Computed values

At the DFT-PBE level, LiI (lithium iodide) (No. 225) (uniaxially strained by -2% along [001]) shows a lowest zone-center optical phonon frequency (negative if imaginary) of 87.07 cm⁻¹.
When Ca (Fm-3m) is measured, the bulk modulus is 18.4 GPa (fcc). At the AM05 level, alpha-calcium metal shows a bulk modulus B$_{0}$ of 18 GPa.
At the DFT (LDA) level, Ba$_{2}$AlTaO$_{6}$ (barium aluminum tantalate) (No. 225) shows a calculated band gap of 3.58 eV.
At the PET-OMAD-S (machine-learned potential) level, rocksalt titanium(IV) carbide (under 6 GPa pressure) (remark: without LO-TO splitting) shows a highest-frequency Γ mode without LO–TO splitting of 529 cm⁻¹.
At the BLYP level, Nb$_{3}$V (No. 225) shows a cell volume per atom of 17.7 Å³/atom.
When ScAs (Fm-3m) is measured, the resistivity is 219 μΩ cm (powder, 300 K, four-lead). At the DFT-r2SCAN level, rocksalt scandium monoarsenide shows a ρ(300 K) of 17.6 micro-ohm cm.
According to DFT-r2SCAN, AlRhRuTa (No. 99) has a cell volume per atom of 14.5 Å³/atom.
At the DFT-PBEsol level, MgPbSeTe (No. 160) shows a cell volume per atom of 26.9 Å³/atom.
At the DFT-r2SCAN level, AgRuTa$_{2}$ (No. 139) shows a basal-plane ρλ of 8.448 10⁻¹⁶ Ω m² and a ρλ along the c-axis of 9.294 10⁻¹⁶ Ω m².
According to LAK, SrS (Fm-3m) (on the lattice of CaS) has a hole effective mass (harmonic mean over directions) of 0.518 mₑ.
As measured, unstrained PbSe (cubic, Fm-3m) has a band gap of 0.27 eV (300 K). At the DFT (LDA) level, B1 lead monoselenide (uniaxially strained by -2% along [001]) shows a calculated band gap of 0.00 eV.
According to SCAN, Al$_{2}$As$_{2}$InP (No. 156) (same cell size and shape as GaAl$_{2}$PAs$_{2}$) has a hole effective mass (harmonic mean over directions) of 0.256 mₑ.
In the lab, YAs (Fm-3m) shows a volume of 24.21 Å³/atom (diffraction). At the PET-OMat-S (machine-learned potential) level, rock-salt YAs (Fm-3m) shows a cell volume per atom of 24.8 Å³/atom.
According to DFT (LDA), B2 RuTi has a density of electronic states g(E) within roughly 0.2 eV on either side of the Fermi level of 0.259 states/eV per atom and a ⟨v$_{F}$⟩ of 7.524 10⁵ m/s.
At the DFT-PBEsol level, B20 AlPt (under 2.5 GPa pressure) shows a density of electronic states g(E) within roughly 0.2 eV on either side of the Fermi level of 0.204 states/eV per atom, a Voigt–Reuss–Hill shear modulus of 84.71 GPa, an aggregate Young's modulus Y (VRH) of 224.7 GPa, an elastic stiffness c11 of 337.4 GPa, an elastic stiffness c12 of 154.5 GPa and an elastic stiffness c44 of 80.51 GPa.
Measurements on unstrained Hf2Pd (I4/mmm) find a volume of 19.48 Å³/atom (diffraction). According to DFT-PBEsol, Hf2Pd (I4/mmm) (-1% biaxial strain in the (001) plane) has a cell volume per atom of 18.7 Å³/atom.
According to DFT-r2SCAN, B2 MgY (Pm-3m) has a density of electronic states g(E) within roughly 0.2 eV on either side of the Fermi level of 1.147 states/eV per atom, a ⟨v$_{F}$⟩ of 3.537 10⁵ m/s, a polarization-averaged intraband plasma energy of 4.176 eV and a (ρλ)_avg over directions of 11.69 10⁻¹⁶ Ω m².
At the TPSS level, Heusler HfCu2Al (Fm-3m) (remark: doubtful: it includes the strain energy of another functional's geometry) shows an enthalpy of formation of -0.33 eV atom⁻¹.
According to DFT-PBEsol, Mo$_{3}$Nb$_{2}$ (No. 166) has a cell volume per atom of 16.1 Å³/atom.
According to DFT-PBEsol, WMoCuAl$_5$ (P4/mmm) has an enthalpy of formation of -0.20 eV atom⁻¹.
At the DFT-r2SCAN level, RuSi (ruthenium monosilicide) (No. 194) shows a density of electronic states g(E) within roughly 0.2 eV on either side of the Fermi level of 0.491 states/eV per atom and a ΔE relative to the CsCl-type structure of 239.8 meV/atom.
Experiment gives unstrained BP (F-43m) a volume of 11.77 Å³/atom (diffraction). At the DFT-PBEsol level, cubic boron monophosphide (uniaxially strained by -1.2% along [111]) shows a cell volume per atom of 11.4 Å³/atom.
At the RPBE level, TaRhCo2 (P4/mmm) shows a cell volume per atom of 13.3 Å³/atom.
According to DFT-PBEsol, antifluorite dipotassium monosulfide has a lowest zone-center optical phonon frequency (negative if imaginary) of 128.3 cm⁻¹.